First-principles data

PBE+U run on Mn2HgF6 in P42/mnm finished: volume per atom = 15 A^3/atom
DFT-PBE run on TiCu in P4/nmm, -3% biaxial strain in the (001) plane finished: volume per atom = 14 A^3/atom [lab value: unstrained TiCu (P4/nmm): volume = 14.22 Å³/atom (diffraction)]
DFT-PBEsol run on trigonal K1.5Na0.5CrO4, (10-10)-plane biaxial strain: -2% finished: volume per atom = 15 A^3/atom [lab value: unstrained K1.5Na0.5CrO4 (P-3m1): volume = 15.96 Å³/atom (diffraction)]
DFT (LDA) run on cubic gallium mononitride, +2.25% [111] uniaxial strain finished: volume per atom = 12 A^3/atom [lab value: unstrained GaN (P63mc): volume = 11.52 Å³/atom (diffraction)]
r²SCAN+rVV10 run on 3R-molybdenum(IV) sulfide, +2.4% [11-20] uniaxial strain finished: volume per atom = 18 A^3/atom [lab value: unstrained MoS2 (R3m): volume = 17.73 Å³/atom (diffraction)]
PBEsol+D3(BJ) run on InSbSe2Te in R3m finished: volume per atom = 26 A^3/atom
DFT (LDA) run on Nb5C6 in P63/mcm finished: volume per atom = 12 A^3/atom
DFT-r2SCAN run on ScGeSbTe4 in Cmme, (001)-plane biaxial strain: +1.6% finished: volume per atom = 31 A^3/atom